We ran DFT-PBEsol on monoclinic InRbCs2I4 (P2/m, no. 10) and found that its theoretical E_gap is 2.75 eV.
When Ti3Mo3C4N2 (P4mm) (on the lattice of Ti3Ta3C4N2) is calculated with r2SCAN+SOC, the theoretical E_gap is 0.00 eV.
We ran r2SCAN-L on tetragonal Ga2SiS (I-42d, no. 122) (uniaxial strain ∥ [100]: +2%) and found that its theoretical E_gap is 1.52 eV.
When orthorhombic PtRh3Mo4 (Cmm2, no. 35) is calculated with DFT-HSE06, the theoretical E_gap is 0.00 eV.
When tetragonal Mg2SiS4 (I-42m, no. 121) is calculated with DD-r2SCANH, the theoretical E_gap is 5.75 eV.
When hexagonal zirconium nickel tin (P63mc, no. 186) (keeping the ZrPdSn lattice) is calculated with DFT-PBEsol, the theoretical E_gap is 0.00 eV. Experiment gives unstrained ZrNiSn (half-Heusler, F-43m) a band gap of 0.45 eV (single crystal, optical reflectivity with Kramers-Kronig analysis).
When orthorhombic Ni4CoFe (Pmm2, no. 25) is calculated with PBEsol+DMFT, the theoretical E_gap is 0.00 eV.
When rhombohedral MgSc2O4 (R3m, no. 160) is calculated with SCAN, the theoretical E_gap is 3.37 eV.
When orthorhombic Li2SiS3 (Cmc21, no. 36) (pressure: 8 GPa) is calculated with SOGGA11, the theoretical E_gap is 3.29 eV.
We ran DFT (LDA) on Mg3ZnSe4 (R-3m) (at 10 GPa) and found that its theoretical E_gap is 0.82 eV.
We ran r2SCAN+D3(BJ)-ATM on rhombohedral CB4Cl6O (R3m, no. 160) and found that its theoretical E_gap is 4.49 eV.
We ran AM05 on tetragonal NbTiPb2O6 (P4/mmm, no. 123) (under biaxial strain of +1% in the (001) plane) and found that its theoretical E_gap is 0.00 eV.
When rhombohedral CdPbNa2Cl6 (R3, no. 146) is calculated with DFT-r2SCAN, the theoretical E_gap is 3.97 eV.
We ran HSE12 on tetragonal Al2BP3 (I-4m2, no. 119) and found that its theoretical E_gap is 1.92 eV.
When monoclinic SnIn4O8 (C2/m, no. 12) is calculated with DFT-HSE06, the theoretical E_gap is 2.73 eV.
When rhombohedral WV3Ta2 (R-3m, no. 166) is calculated with HSE12s, the theoretical E_gap is 0.00 eV.